r2SCAN+SOC gives PbBaC4N4S4 (#5) an average volume per atom of 20.4 Å3/atom.
SCAN gives NiMg5 (#123) an average volume per atom of 19.3 Å3/atom.
HISS gives LiRbTeI6 (#149) (remark: doubtful) a hole effective mass mh* harmonically averaged over directions of 4.632 m₀.
vdW-DF-C09 predicts that Cs2SiP2 (#72) (remark: doubtful: it includes the strain energy of another functional's geometry) has a formation enthalpy of -0.62 eV atom⁻¹.
rev-vdW-DF2 gives GaInSSe (#160) (-3% biaxial strain in (0001), no Poisson relaxation) a strain energy of 16.54 meV atom⁻¹ and an average in-plane stress (tensile positive) of -3.489 GPa.
SevenNet-l3i5 (machine-learned potential) gives LiLa2RuO6 (P21/c) (remark: not the ground state) a formation enthalpy of -2.44 eV atom⁻¹.
DFT (PBEsol) predicts that In2Cu2Co (#156) (at 4 gigapascals) (remark: doubtful) has a magnetic moment per atom of 0.05 μB per atom.
PBEsol+SOC gives MnLaSbO6 (#149) a largest atomic spin magnetic moment of 2.690 μ_B and a maximum on-site orbital magnetic moment (absolute value) of 0.023 μ_B.
hybrid DFT (HSE06) gives Al3RhPtRu (#38) a computed energy band gap of 0.00 eV.
DFT (PBEsol) predicts that GaAl2N3 (P63mc) (-0.5% biaxial strain in the (0001) plane) has a computed energy band gap of 3.18 eV. In the lab, GaAl2N3 (alloy, P63mc) shows a band gap of 4.87 eV (film, optical transmittance and reflectance).
DFT (PBEsol) predicts that Al2Pt3Sr (#191) has an average volume per atom of 18.0 Å3/atom. In experiments on it, the volume is 18.02 Å³/atom (293 K, diffraction).
DFT (PBEsol) gives BiBa2Li2As (#187) a C13 of 20.94 GPa, a C33 of 47.89 GPa, a C44 of 27.78 GPa, a ν (Hill average) of 0.203, a longitudinal acoustic velocity (polycrystalline average) of 3.520 km/s and a vt (polycrystal) of 2.148 km/s.
DFT (PBEsol) gives CdZnSe2 (Cm) a lowest optical-branch frequency at the BZ center (negative for an imaginary mode) of 36.31 cm⁻¹.
rev-vdW-DF2 gives Bi2CaS4 (#166) a unit-cell parameter a of 4.035 Å, a c of 37.80 Å, a mass density of 5.480 g cm⁻³ and an avg. NN distance rNN of 2.777 Å.
DFT (r2SCAN) gives SnAg4Ni (#12) (in the PdAg4Sn lattice) (remark: without LO-TO splitting) a maximum zone-center phonon frequency (no LO-TO splitting) of 167 cm⁻¹.
DFT-LDA gives FeCo4 (R-3m) (on the lattice of IrCo4) a magnetic moment per atom of 1.81 μB per atom. Experiment gives unstrained Fe0.2Co0.8 (alloy) a saturation moment per atom of 1.95 μB.
DFT (PBEsol) gives Mg2RbCsP2 (#99) a static εr of 11.6.
DFT (r2SCAN) gives spinel Ni2GeO4 (-1% (001) biaxial strain) a lowest optical-branch frequency at the BZ center (negative for an imaginary mode) of 166.4 cm⁻¹.
DFT (r2SCAN) predicts that La3YP4 (Pm-3m) has an average volume per atom of 26.7 Å3/atom.
MACE-MPA-0 (machine-learned potential) gives MoAs2 (P-6m2) (remark: doubtful: it relaxed to a cell whose proportions differ from the given one's by over 8%) a lowest optical-branch frequency at the BZ center (negative for an imaginary mode) of 140.6 cm⁻¹.
BEEF-vdW predicts that VTiC (#31) has an average DOS within approximately ±0.2 eV of the Fermi level of 0.567 states/eV per atom.
DFT (PBEsol) predicts that Mg3Ca5Si4 (#215) has a formation enthalpy of -0.36 eV atom⁻¹.
DFT (r2SCAN) predicts that AlY3O (#221) has a total EPC strength λ of 0.441 and an electron mean free path (EMFP) at 300 K of 4.989 nm.
DFT (PBEsol) predicts that PdSb2 (#58) (-2.4% axial strain in the [010] direction) has an average DOS within approximately ±0.2 eV of the Fermi level of 0.370 states/eV per atom, a strain energy of 5.735 meV atom⁻¹ and a uniaxial tensile stress (negative in compression) of -3.392 GPa.